Calculations on C14 Mn2Zr with AM05 yield a net spin moment of 0.32 μ_B/atom. Calculations on Ga substituting for Zn (GaZn) in ZnMgF4 (Cmmm) (biaxial ε_∥ = -2% on (001) ≡ {001}_tet, doping level 1/4) with DFT (PBE) yield a cell length a of 6.568 Å, a b-axis lattice constant of 6.591 Å, a c-axis lattice parameter of 3.235 Å, a ⟨d_NN⟩ (dopant site, 6-fold coordination) of 2.107 Å and a change in average atomic volume of 1.460 %. Calculations on the (11-20) surface of HgZnS2 (P3m1) (3.9 Å film) with DFT (PBE) yield an ionization potential (IP) of 6.03 eV. Calculations on Nb substituting for Sn (site 1 of 2) in LiSbSn2O6 (R3) (1 in 6) with PET-OMat-S (machine-learned potential) yield a substitution energy of -2.44 eV. With r2SCAN meta-GGA, we obtain for the (010) surface of MgSnO2 (P21/m) (7.0 Å film) an electron affinity χ of 2.68 eV. Calculations on the (001) surface of arsenopyrite-type RuSbTe (P21/c) (6.1 Å film) with HSE06 hybrid DFT (remark: doubtful: the step to a band edge, which was taken from another method's bands, may not hold here) yield an ionization potential (IP) of 4.96 eV. With mBJ, we obtain for InAl3N4 (C2/m) a calculated E_g of 3.93 eV. In the lab, C (P63/mmc) shows a volume of 8.82 Å³/atom (diffraction). Calculations on graphite (carbon) (P6_3/mmc) with DFT-LDA yield a V/N of 8.5 Å³/atom.